First-principles data

1. NiCoSr₂O₅ (space group P4/mmm, tetragonal): WC cell volume per atom 11.9 Å^3/atom
2. Si3C2Sn (space group P3m1): PBE cell volume per atom 16.0 Å^3/atom
3. ordered AlAs₀.₅P₀.₅ (space group P4̄m2, tetragonal): MACE-MPA-0+D3(BJ) (machine-learned potential) cell volume per atom 21.4 Å^3/atom
4. TiHf₂N₃ (space group P3̄m1, trigonal): PET-MAD-S 1.6 (machine-learned potential) cell volume per atom 11.0 Å^3/atom
5. L12 AuPd₃: PBE cell volume per atom 16.0 Å^3/atom
6. GaAl₃BAs₅ (space group R3m, rhombohedral): PET-OMat-S (machine-learned potential) cell volume per atom 21.7 Å^3/atom
7. Al₃In₃P₂Sb₄ (space group Cm, monoclinic): PET-OMat-S (machine-learned potential) cell volume per atom 29.7 Å^3/atom
8. YbBaPBr (space group R3m, rhombohedral): PBE cell volume per atom 32.1 Å^3/atom
9. LiCrRu2 (space group Fm-3m): PBE cell volume per atom 12.3 Å^3/atom
10. B2 iron rhodium: PBEsol cell volume per atom 13.2 Å^3/atom [measured: volume = 13.41 Å³/atom (diffraction)]
11. AlLuLa₂O₆ (space group C2/m, monoclinic): SevenNet-0 (machine-learned potential) cell volume per atom 12.9 Å^3/atom
12. indium (In) (space group I4/mmm, tetragonal): PBEsol cell volume per atom 25.3 Å^3/atom [measured: volume = 26.02 Å³/atom (diffraction)]
13. Rh₂FeCr (space group Pmmm, orthorhombic): MACE-MPA-0 (machine-learned potential) cell volume per atom 13.2 Å^3/atom
14. Ga6PAs2Sb3 (space group Pm): PBE cell volume per atom 26.2 Å^3/atom
15. ordered In₀.₆Al₀.₄As (space group R3m, rhombohedral): r2SCAN cell volume per atom 26.2 Å^3/atom
16. Si₅C₃Sn₂ (space group Imm2, orthorhombic): PBEsol cell volume per atom 16.3 Å^3/atom
17. Sb2Te3 (space group Pnma): PET-MAD-S 1.6+D3(BJ) (machine-learned potential) cell volume per atom 33.5 Å^3/atom [measured: Sb2Te3 (R-3m): volume = 31.24 Å³/atom (diffraction)]
18. Al₂YLaO₆ (space group P4/mmm, tetragonal): PBE cell volume per atom 10.7 Å^3/atom
19. ordered Cs₀.₈Rb₀.₂F (space group C2/m, monoclinic): PBE cell volume per atom 27.6 Å^3/atom
20. Sn₂SiGeO₈ (space group Cmmm, orthorhombic): PBE cell volume per atom 10.7 Å^3/atom
21. Cd₂AsI (space group P3m1, trigonal): PET-OMAD-S+D3(BJ) (machine-learned potential) cell volume per atom 31.1 Å^3/atom
22. Ge₃C (space group P3m1, trigonal): LDA cell volume per atom 16.6 Å^3/atom
23. AlPb2NbO6 (space group Pmm2): PBE cell volume per atom 12.7 Å^3/atom
24. ordered CdS₀.₅Se₀.₅ (space group Pmc2₁, orthorhombic): PBEsol cell volume per atom 26.5 Å^3/atom